Computed values

Compound & Symmetry & System & Theory & Remark & Result & lab value \\
\hline
tetragonal AgCd2AlSe4 & I-42m, #121 & - & LDA & - & lowest zone-centre optic mode frequency (negative when imaginary) 35.53 cm⁻¹ & - \\
orthorhombic In3AlAs2Sb2 & Pmm2, #25 & uniaxial [010] strain of +2% & r2SCAN0 & - & theoretical band-gap energy 1.3 eV & - \\
monoclinic In2AlGaS2TeSe & Pm, #6 & - & GGA-PBEsol & - & cell volume per atom 24 Å^3/atom & - \\
orthorhombic SrPdPt2O6 & Cmmm, #65 & - & AM05 & doubtful: it includes the strain energy of another functional's geometry & formation energy from the elements -1.0 eV per atom & - \\
Heusler TaNi2Al & - & - & LDA & - & cell volume per atom 13 Å^3/atom & - \\
Hf2V3Co & R-3m & -1% uniaxial strain along [11-20] & optPBE-vdW & - & density of states within about 0.2 eV of the Fermi energy 0.869 states/eV per atom; E(ε) − E(0) 0.706 meV/atom; uniaxial stress (tension positive) -1.349 GPa & - \\
tetragonal HfNbPd & P4/nmm, #129 & - & HSE & - & formation energy from the elements -0.5 eV per atom & - \\
tetragonal CsAgH3 & I4/mmm, #139 & - & r²SCAN & - & effective mass of electrons 1.01 mₑ & - \\
tetragonal ZrNi2Si2 & I4/mmm, #139 & - & PBEsol+DMFT & - & max. long-lived d moment (PM state) 0.060 μ_B; largest instantaneous d-shell magnetic moment 0.966 μ_B; quasiparticle mass enhancement 1.143 & - \\
cubic perovskite RbMgCl3 & - & (110) biaxial strain, ε = -0.5% & r2SCAN+D4 & - & theoretical smallest direct gap 5.641 eV & - \\
tetragonal TiPtCuZn & I-4m2, #119 & - & HSE & - & density of states within about 0.2 eV of the Fermi energy 0.579 states/eV per atom; Fermi velocity averaged over the Fermi surface 4.162 10⁵ m/s & - \\
hexagonal Kr & P63/mmc, #194 & pressure: 3 GPa & SCAN+rVV10 & - & cell volume per atom 33 Å^3/atom & - \\
orthorhombic Cd3PbSe4 & Pmmm, #47 & - & r2SCAN+SOC & - & cell volume per atom 25 Å^3/atom & - \\
orthorhombic Sr2Au & Pnnm, #58 & (010) biaxial strain, ε = +2.4% & r²SCAN & - & longest Sr bond length in the first coordination shell 3.144 angstrom; ε_⊥ (normal to the (010) plane) -2.400 % & - \\
Lu2Al2GaN5 & R-3m & - & GGA-PBEsol & - & effective mass of electrons 0.35 mₑ & - \\
monoclinic InGaBAs3 & Cm, #8 & - & GGA-PBEsol & - & lowest zone-centre optic mode frequency (negative when imaginary) 55.90 cm⁻¹ & - \\
monoclinic PbSb2O6 & C2/m, #12 & - & PBEsol+U & - & hole effective mass (harmonic mean over directions) 0.957 mₑ & - \\
tetragonal LiCd2AlSe4 & I-42m, #121 & - & N12 & - & theoretical smallest direct gap 1.722 eV & - \\
trigonal GaBP2 & P3m1, #156 & - & MS-PBEl & - & cell volume per atom 16 Å^3/atom & - \\
cubic NaScRuH6 & F-43m, #216 & - & HSE & - & theoretical band-gap energy 3.9 eV & - \\
orthorhombic Fe4ZnGa3Al4 & Imm2, #44 & - & LDA & doubtful: it includes the strain energy of another functional's geometry & formation energy from the elements -0.2 eV per atom & - \\
orthorhombic HfSn2 & Cmcm, #63 & - & r²SCAN & - & lowest zone-centre optic mode frequency (negative when imaginary) 57.75 cm⁻¹ & - \\
orthorhombic SrCuZn2Ga & Imm2, #44 & - & PET-MAD-S 1.6 (machine-learned potential) & - & bulk elastic modulus 60 GPa & - \\
MgAcSiBr & R-3m & on the lattice of MgAcGeBr & RS-DDH & - & theoretical band-gap energy 1.6 eV & - \\
RbC2O2 & C2/m & - & GGA-PBEsol & - & static dielectric constant κ 6 & - \\
tetragonal Li7O2Cl3 & I4/mmm, #139 & pressure: 3 GPa & r²SCAN & - & relative change in volume ΔV/V_0 -5.321 % & - \\
TlPbI3 & R-3 & - & HSE & - & theoretical smallest direct gap 3.188 eV; hole effective mass (harmonic mean over directions) 0.542 mₑ; G_VRH 3.04 GPa; E_Hill 8.45 GPa; single-crystal elastic constant C11 16.32 GPa; single-crystal elastic constant C12 11.59 GPa & TlPbI3 (Cmcm): band gap = 2.25 eV (single crystal) \\
monoclinic MnVCo6Ga4 & C2/m, #12 & - & r²SCAN & doubtful & cell volume per atom 12 Å^3/atom & - \\
tetragonal B4PAsSb2 & I-42m, #121 & - & r2SCAN+D3(BJ) & - & hole effective mass (harmonic mean over directions) 0.223 mₑ & - \\
C15 TaV2 & Fd-3m, #227 & uniaxial [110] strain of -1% & HSE & - & theoretical band-gap energy 0.0 eV & unstrained TaV2 (C-15, Fd-3m): band gap = 0 eV (a metal, no gap) \\
monoclinic Ba2LaTaO6 & C2/m, #12 & (001) biaxial strain, ε = -3% & GGA-PBEsol & - & E(ε) − E(0) 15.95 meV/atom; average in-plane normal stress (+ tensile, − compressive) -5.487 GPa & - \\
CaMgAg4Se8 & I-4 & - & HSE & - & theoretical band-gap energy 0.0 eV & - \\